Calculated properties

La3Si3F2 (Amm2) / r2SCAN+rVV10 (remark: the magnetic order is undecided) / site magnetic moment (max.) 0.23 μ_B / Js 0.05 T / absolute DOS spin polarization at EF 17 % / energy advantage of parallel spin alignment over the best alternative arrangement -0.1 meV per magnetic atom
PbSc (P4/mmm) / DFT (r2SCAN) (remark: the magnetic order is undecided) / site magnetic moment (max.) 0.53 μ_B / Js 0.17 T / absolute DOS spin polarization at EF 19 % / energy advantage of parallel spin alignment over the best alternative arrangement 0.0 meV per magnetic atom
IrYC (P42/mmc) / DFT (r2SCAN) (remark: the magnetic order is undecided) / site magnetic moment (max.) 0.07 μ_B / absolute DOS spin polarization at EF 6 % / energy advantage of parallel spin alignment over the best alternative arrangement 1 meV per magnetic atom
Cr3Si-type PtV3 / DFT (r2SCAN) / site magnetic moment (max.) 0.71 μ_B / Js 0.00 T / absolute DOS spin polarization at EF 0.0 % / energy advantage of parallel spin alignment over the best alternative arrangement -19 meV per magnetic atom
AlFeLiSi (F-43m) / DFT (r2SCAN) / site magnetic moment (max.) 1.64 μ_B / Js 0.00 T / absolute DOS spin polarization at EF 0.0 % / energy advantage of parallel spin alignment over the best alternative arrangement -35 meV per magnetic atom
Ti2Cr2CN3 (Imm2) / DFT (r2SCAN) / site magnetic moment (max.) 2.24 μ_B / Js 0.79 T / absolute DOS spin polarization at EF 71 % / energy advantage of parallel spin alignment over the best alternative arrangement 5 meV per magnetic atom
PdRhH2 (R-3m) / DFT (r2SCAN) / site magnetic moment (max.) 0.26 μ_B / Js 0.15 T / absolute DOS spin polarization at EF 38 % / energy advantage of parallel spin alignment over the best alternative arrangement 4 meV per magnetic atom
InFeNa2O4 (Pmm2) / DFT (r2SCAN) / site magnetic moment (max.) 3.63 μ_B / Js 0.00 T / energy advantage of parallel spin alignment over the best alternative arrangement -173 meV per magnetic atom
BaCoP2 (Cmcm) / DFT (r2SCAN) / site magnetic moment (max.) 1.14 μ_B / Js 0.00 T / absolute DOS spin polarization at EF 0.0 % / energy advantage of parallel spin alignment over the best alternative arrangement -19 meV per magnetic atom
CrInO3 (R-3) / r2SCAN+U (remark: the magnetic order is undecided) / site magnetic moment (max.) 2.47 μ_B / Js 0.62 T / energy advantage of parallel spin alignment over the best alternative arrangement 0.5 meV per magnetic atom; vs measured: CrInO3 (Pnma): ordered moment 2.5 μB (for Cr, at 1.5 K, by neutron diffraction, on a polycrystal)
CrNaK2F6 (Fm-3m) / r2SCAN+U (remark: the magnetic order is undecided) / site magnetic moment (max.) 2.40 μ_B / Js 0.25 T / energy advantage of parallel spin alignment over the best alternative arrangement 0.0 meV per magnetic atom
BiMnTe2I (P3m1) / r2SCAN+rVV10 / site magnetic moment (max.) 4.52 μ_B / Js 0.00 T / energy advantage of parallel spin alignment over the best alternative arrangement -2 meV per magnetic atom
GaSr (Pm-3m) / DFT (r2SCAN) / site magnetic moment (max.) 0.36 μ_B / Js 0.00 T / absolute DOS spin polarization at EF 0.0 % / energy advantage of parallel spin alignment over the best alternative arrangement -10 meV per magnetic atom
CrNbP (Pnma) / DFT (PBEsol) (remark: the magnetic order is undecided) / site magnetic moment (max.) 1.06 μ_B / Js 0.36 T / absolute DOS spin polarization at EF 30 % / energy advantage of parallel spin alignment over the best alternative arrangement 3 meV per magnetic atom
C1b PtMnSb / DFT (PBE) / site magnetic moment (max.) 3.87 μ_B / Js 0.78 T / absolute DOS spin polarization at EF 63 % / energy advantage of parallel spin alignment over the best alternative arrangement 140 meV per magnetic atom; vs measured: ordered moment 4.02 μB (for Mn, the spin part alone, by x-ray magnetic circular dichroism), saturation magnetisation 0.691 T (bulk value, approximate)
Ru2MnP (Fm-3m) / DFT (r2SCAN) / site magnetic moment (max.) 3.47 μ_B / Js 0.92 T / absolute DOS spin polarization at EF 94 % / energy advantage of parallel spin alignment over the best alternative arrangement 5.4 meV per magnetic atom
SrAs (R-3m) / r2SCAN+rVV10 / site magnetic moment (max.) 0.14 μ_B / Js 0.01 T / absolute DOS spin polarization at EF 49 % / energy advantage of parallel spin alignment over the best alternative arrangement 11.5 meV per magnetic atom
CoCuLi2O4 (P2/m) / r2SCAN+U / site magnetic moment (max.) 1.00 μ_B / Js 0.00 T / energy advantage of parallel spin alignment over the best alternative arrangement -27 meV per magnetic atom
Zr2ScC (P63/mmc) / DFT (r2SCAN) / site magnetic moment (max.) 0.44 μ_B / Js 0.00 T / absolute DOS spin polarization at EF 0.0 % / energy advantage of parallel spin alignment over the best alternative arrangement -5.9 meV per magnetic atom
Cd3MnS4 (P3m1) / r2SCAN+rVV10 / site magnetic moment (max.) 4.21 μ_B / Js 0.00 T / energy advantage of parallel spin alignment over the best alternative arrangement -74 meV per magnetic atom
CoTaSi (P-62m) / r2SCAN+rVV10 / site magnetic moment (max.) 0.60 μ_B / Js 0.18 T / absolute DOS spin polarization at EF 24 % / energy advantage of parallel spin alignment over the best alternative arrangement 3 meV per magnetic atom
Al2Be2Mn (P-1) / DFT (r2SCAN) / site magnetic moment (max.) 2.67 μ_B / Js 0.00 T / absolute DOS spin polarization at EF 0.0 % / energy advantage of parallel spin alignment over the best alternative arrangement -93 meV per magnetic atom
Mn2Cs3GeCl9 (P-3m1) / r2SCAN+rVV10 / site magnetic moment (max.) 4.40 μ_B / Js 0.00 T / energy advantage of parallel spin alignment over the best alternative arrangement -31 meV per magnetic atom
SnLa2 (I4/mcm) / r2SCAN+rVV10 / site magnetic moment (max.) 0.27 μ_B / Js 0.00 T / absolute DOS spin polarization at EF 0.0 % / energy advantage of parallel spin alignment over the best alternative arrangement -6 meV per magnetic atom
HfScI6 (R3) / r2SCAN+rVV10 (remark: the magnetic order is undecided) / site magnetic moment (max.) 0.36 μ_B / Js 0.04 T / absolute DOS spin polarization at EF 100 % / energy advantage of parallel spin alignment over the best alternative arrangement 2 meV per magnetic atom
CrLiSe2 (Pnnm) / DFT (r2SCAN) (remark: the magnetic order is undecided) / site magnetic moment (max.) 2.94 μ_B / Js 0.49 T / absolute DOS spin polarization at EF 97 % / energy advantage of parallel spin alignment over the best alternative arrangement -0.1 meV per magnetic atom
NiLa2O4 (Immm) / r2SCAN+U / site magnetic moment (max.) 1.60 μ_B / Js 0.00 T / energy advantage of parallel spin alignment over the best alternative arrangement -122 meV per magnetic atom; vs measured: NiLa2O4 (phase not stated): ordered moment 1.68 μB (for Ni, neutron diffraction)
La2N (R-3m) / DFT (r2SCAN) / site magnetic moment (max.) 0.09 μ_B / Js 0.11 T / absolute DOS spin polarization at EF 28 %
CaGdIr2H4 (Amm2) / DFT (r2SCAN) (remark: the magnetic order is undecided) / site magnetic moment (max.) 6.91 μ_B / Js 0.00 T / absolute DOS spin polarization at EF 0.0 % / energy advantage of parallel spin alignment over the best alternative arrangement -3.7 meV per magnetic atom
Ga8Mo3Pa3 (Immm) / DFT (r2SCAN) / site magnetic moment (max.) 0.86 μ_B / Js 0.00 T / absolute DOS spin polarization at EF 0.0 % / energy advantage of parallel spin alignment over the best alternative arrangement -6.8 meV per magnetic atom
calcium ferrate(IV) (R-3c) / r2SCAN+U / site magnetic moment (max.) 3.48 μ_B / Js 0.87 T / absolute DOS spin polarization at EF 100 % / energy advantage of parallel spin alignment over the best alternative arrangement 11 meV per magnetic atom; vs measured: CaFeO3 (Pnma): ordered moment 3.5 μB (for Fe, the larger of two Fe moments, in a spiral model, at 15 K, by neutron diffraction, on a powder)
Cr2CaB6 (Immm) / DFT (r2SCAN) / site magnetic moment (max.) 1.09 μ_B / Js 0.00 T / absolute DOS spin polarization at EF 0.0 % / energy advantage of parallel spin alignment over the best alternative arrangement -41 meV per magnetic atom